First-principles data

According to HSE06, nitrogen at the oxygen position (N_O) (site 2 of 3) in MgZn2O3 in Cmc2_1 (16.7% N) (remark: doubtful) has a theoretical widest DOS gap near the Fermi level EF of 1.953 eV, a total magnetic moment per cell of 0.499 μ_B and a largest on-site spin moment of 0.286 μ_B. Experimentally, MgZn2O3 (alloy, P63mc) has a band gap of 3.99 eV (film, optical transmission).